Compound & Space group & System & Functional & Remark & Result & observed \\
\hline
N$_{3}$NaTi$_{2}$ & P$\bar{3}$m1 & - & r2SCAN & - & bulk modulus 168 GPa & - \\
(112)-oriented LiCl·H$_{2}$O surface & Cmcm & - & r²SCAN+rVV10 & perhaps lowered by a distortion & surface energy 0.2 J/m² & - \\
CaGe2O5 & Pbam & - & SCAN & - & net moment 0.0 μB per atom & - \\
(010)-oriented Er$_{6}$I$_{10}$Ir surface & P$\bar{1}$ & - & r2SCAN & on (010), next to Er and Ir & energy of H2's fragments side by side in r2SCAN 0.03 eV & - \\
triclinic iron vanadate & - & - & r²SCAN+U+rVV10 & - & bulk modulus 92 GPa & bulk modulus = 80 GPa (give or take 4, by x-ray diffraction under pressure, on a single crystal) \\
natisite-type lithium vanadyl silicate & - & - & r2SCAN & - & volume 10 Å³ per atom & volume = 9.98 Å³/atom (293 K, diffraction) \\
F$_{18}$Nb$_{3}$Ni & R32 & - & r²SCAN+rVV10 & the magnetic order is undecided & net moment 0.1 μB per atom & - \\
Hf$_{3}$ReSi$_{3}$ & Cmcm & - & r2SCAN & - & density 11.48 g/cm³; energy above competing phases 70 meV/atom; cohesive energy 6.58 eV/atom; states at Fermi level 0.37 per eV per atom & - \\
C$_{3}$NTa$_{3}$Zr$_{2}$ & P3m1 & - & r2SCAN & - & volume 13 Å³ per atom & - \\
Al$_{13}$Li$_{12}$O$_{26}$ & P1 & - & r2SCAN & - & density 3.41 g/cm³; energy above competing phases 57 meV/atom; cohesive energy 5.64 eV/atom & - \\
(131)-oriented Co$_{4}$Fe$_{5}$Si surface & Cmmm & - & r2SCAN & - & work function 4.3 eV & - \\
ordered NiGe$_{0.5}$Si$_{0.5}$ & Pmn2$_{1}$ & - & a learned potential, quasi-harmonic to first order, on a structure that the potential relaxed and DFT didn't & - & mean linear thermal expansion at 300 K by a learned potential 10.4 10⁻⁶/K; mean Grüneisen parameter at 300 K by a learned potential 1.66; thermal pressure coefficient at 300 K by a learned potential 4.91 MPa/K; thermal expansion along a at 300 K by a learned potential -20.8 10⁻⁶/K; thermal expansion along b at 300 K by a learned potential 28.2 10⁻⁶/K; thermal expansion along c at 300 K by a learned potential 23.8 10⁻⁶/K & - \\
Al$_{4}$Ca$_{3}$O$_{9}$ & Cmm2 & - & a calculation of effective masses (r²SCAN on HSE06's structure, without spin-orbit coupling) & or more & hole mass in the heaviest direction 50 mₑ & - \\
(112)-oriented B$_{3}$Co$_{2}$Fe$_{3}$ surface & I$\bar{4}$2m & - & r2SCAN & - & surface energy 2.5 J/m² & - \\
Na2O2 & P-62m & (10-11) surface & r²SCAN+rVV10 & - & surface energy 0.8 J/m² & - \\
GeO$_{13}$Sc$_{2}$Ti$_{4}$ & Cm & - & r2SCAN & - & energy of formation -3.2 eV per atom & - \\
O$_{20}$SbTi$_{6}$Zr$_{3}$ & P2 & - & DD-r²SCANH with spin-orbit coupling & - & excess of the least direct gap over the band gap by DD-r2SCANH 0.37 eV & - \\
Sc$_{5}$Te$_{8}$ & C2/m & - & r²SCAN+rVV10 & - & shear modulus 20 GPa; Young's modulus 50 GPa & - \\
B$_{8}$La$_{2}$O$_{15}$ & P2/c & - & r2SCAN & - & volume 9 Å³ per atom & - \\
AuInSc$_{2}$ & P4/mmm & - & r2SCAN & - & energy of formation -0.7 eV per atom & - \\
CaPtSi & P213 & - & r2SCAN & - & net moment 0.0 μB per atom & - \\
Cu$_{2}$SeSiTe$_{2}$ & Cmc2$_{1}$ & neutral Se vacancy (V$_\text{Se}$), at the Se-rich extreme & r2SCAN & - & defect formation energy 1.8 eV & - \\
O$_{17}$Pb$_{12}$ & P1 & - & r2SCAN & - & calculated least direct gap 1.31 eV & - \\
Zn2SnGeAs4 & I-4 & - & r2SCAN & - & energy of formation -0.2 eV per atom & - \\